DFT results

InAlS3 in P61
functional: r²SCAN+rVV10
volume: 23.2 Å^3/atom

rubidium hexafluoroantimonate (RbSbF6) in R-3
functional: r²SCAN+rVV10
volume: 15.3 Å^3/atom

Sr4Ca3Al5 in P63/mmc
functional: r²SCAN+rVV10
volume: 31.3 Å^3/atom

Ba2PN3 in Cmce
functional: r2SCAN
volume: 16.8 Å^3/atom

Mn4Fe3Al in Pmmm
functional: r2SCAN
volume: 12.9 Å^3/atom

Fe3CrV4O16 in C2
functional: r²SCAN+U
volume: 12.0 Å^3/atom

SrAu11Ga in C2/m
functional: r2SCAN
volume: 19.2 Å^3/atom

Ca2VWO6 in P21/c
functional: r2SCAN
volume: 11.5 Å^3/atom

YBiTe3 in R3m
functional: rev-vdW-DF2
volume: 34.3 Å^3/atom

YAlTeO6 in P-31c
functional: r2SCAN
volume: 11.9 Å^3/atom

PrPt5 in P6/mmm
functional: r²SCAN+rVV10
volume: 18.3 Å^3/atom
experiment: volume 18.10 Å³/atom (diffraction)

Cr8HfTi7F48 in I4/mmm
functional: r²SCAN+U
volume: 15.7 Å^3/atom

CuAl8 in I4/mmm
functional: r2SCAN
volume: 15.4 Å^3/atom

CaAl2Ge2 in P-3m1
functional: r²SCANh
volume: 21.5 Å^3/atom
experiment: volume 21.68 Å³/atom (293 K, diffraction)

PdTe4 in Pmna
functional: r²SCAN+rVV10
volume: 28.1 Å^3/atom

Zn8TeSe7 in F-43m
functional: HSE06
volume: 23.9 Å^3/atom

Ni3GeS in Pmc21
functional: r2SCAN
volume: 13.5 Å^3/atom

YSbO4 in P21/c, spin-unpolarized
functional: r²SCAN+rVV10
volume: 13.6 Å^3/atom

Hg4MnTe4S in I-4
functional: r²SCAN+rVV10
volume: 31.9 Å^3/atom

CaScH5 in C2/c
functional: r2SCAN
volume: 10.0 Å^3/atom

Ag2HgSiSe4 in I-4
functional: HSE06+D3
volume: 24.8 Å^3/atom

Bi8Al16Se31S in P1
functional: HSEsol
volume: 26.6 Å^3/atom

weberite-type Gd3NbO7 in Cmcm
functional: r²SCAN+rVV10
volume: 13.5 Å^3/atom

MgIr2 in P63/mmc
functional: r2SCAN
volume: 16.2 Å^3/atom
experiment: volume 16.17 Å³/atom (diffraction)